First-principles data

Within r²SCAN+rVV10, MnFeCo₂As₂ (Pmc2₁, no. 26) is found to have a net magnetic moment of 1.17 μB/atom.
Within HSE06, a thin (010)-oriented layer of Y₃Au₂Zn₃ (about 10 Å thick (on the ordered crystal's own axes), with Gd for the outermost Y) is found to have a net magnetic moment of 1.02 μB/atom.
Within PBEsol, the Fe₂AlSi (110) surface (P4/mmm, no. 123) (11.8 Å film) is found to have a net magnetic moment of 0.29 μB/atom.
The (10-10) surface of CrFe3Sb4 (P-3m1) (3.4 Å film) was studied in TM, where its net magnetic moment equals 1.40 μB/atom.
copper chromium disulfide (CuCrS₂) (R3m, no. 160) was studied in SCAN, where its net magnetic moment equals 0.75 μB/atom.
Within r2SCAN, MnRh₆Cd₅ (Cmmm, no. 65) is found to have a net magnetic moment of 0.37 μB/atom.
Within r2SCAN, the Hf₅MnFe₄ (110) surface (P4/mmm, no. 123) (6.6 Å film) is found to have a net magnetic moment of 0.67 μB/atom.
Within r2SCAN, the VCo₅ (010) surface (Cmmm, no. 65) (10.5 Å film) (remark: doubtful) is found to have a net magnetic moment of 1.05 μB/atom.
CoNiCuAl₃ (P4mm, no. 99) was studied in r2SCAN, where its net magnetic moment equals 0.09 μB/atom.
the RuRh₂Co (112̄0) surface (R3̄m, no. 166) (4.0 Å film) was studied in r2SCAN (remark: doubtful), where its net magnetic moment equals 0.69 μB/atom.
A sheet of MnTe2S6 (C2/m) (2 layers) was studied in BEEF-vdW, where its net magnetic moment equals 0.33 μB/atom.
MnNiSTe (R3m, no. 160) was studied in r²SCAN+rVV10, where its net magnetic moment equals 0.90 μB/atom.
the TaFeGe (101̄0) surface (P6̄2m, no. 189) (21.4 Å film) was studied in PBEsol, where its net magnetic moment equals 0.13 μB/atom.
Within PBEsol, the (110) surface of UCo (I213) (4.4 Å film) (remark: doubtful) is found to have a net magnetic moment of 0.50 μB/atom.
Rb₂MoWBr₁₂ (R3̄m, no. 166) was studied in HSEsol, where its net magnetic moment equals 0.12 μB/atom.
the YFeSi (100) surface (P4/nmm, no. 129) (8.0 Å film) was studied in PBEsol, where its net magnetic moment equals 0.21 μB/atom.
Within PBEsol, the WCo₃ (100) surface (I4/mmm, no. 139) (5.3 Å film) is found to have a net magnetic moment of 0.49 μB/atom.
the Mn₂Pt₆Ni (010) surface (Fmmm, no. 69) (11.3 Å film) was studied in SOGGA (remark: not the ground state), where its net magnetic moment equals 0.93 μB/atom.
the Ti₂Cr₂C₃ (101̄1) surface (R3̄m, no. 166) (10.1 Å film) was studied in r2SCAN, where its net magnetic moment equals 0.46 μB/atom.
SmScSi (I4/mmm, no. 139) was studied in HSE06, where its net magnetic moment equals 2.00 μB/atom.
Within HSE06, CoPt₂Pd (R3̄m, no. 166) is found to have a net magnetic moment of 0.76 μB/atom.
Within HSE06, the PuNiC₂ (010) surface (Amm2, no. 38) (9.0 Å film) is found to have a net magnetic moment of 1.35 μB/atom.
Within r2SCAN, RhCo₅Ni (Cm, no. 8) is found to have a net magnetic moment of 1.51 μB/atom.
Within PBEsol, a thin (100)-oriented layer of VGeSb (about 7 Å thick (on the ordered crystal's own axes), with Nb for the outermost V) is found to have a net magnetic moment of 0.04 μB/atom.
the Ru₃CoNi₂ (010) surface (Cm, no. 8) (5.2 Å film) was studied in BEEF-vdW, where its net magnetic moment equals 0.41 μB/atom.
MnCo₂Zn (Fm3̄m, no. 225) was studied in HSE06, where its net magnetic moment equals 1.70 μB/atom.
NiPt₃Pd₈Tl₄ (I4/mmm, no. 139) was studied in SOGGA, where its net magnetic moment equals 0.03 μB/atom.
Within r2SCAN, the (101) surface of NiFe (I41/amd) (12.5 Å film) is found to have a net magnetic moment of 1.87 μB/atom.
Within r2SCAN, Fe₂Ru₄MgGa (P4/mmm, no. 123) is found to have a net magnetic moment of 0.71 μB/atom.
iron (Fe) (Fm3̄m, no. 225) was studied in r2SCAN (remark: doubtful), where its net magnetic moment equals 2.81 μB/atom. In experiments on Fe (bcc, Im-3m), the saturation moment per atom is 2.2 μB.
Fe₄NiAl₃ (Cmmm, no. 65) was studied in HISS, where its net magnetic moment equals 1.34 μB/atom.
Within r2SCAN, the EuFe₂P₂ (101) surface (I4/mmm, no. 139) (3.5 Å film) is found to have a net magnetic moment of 2.42 μB/atom.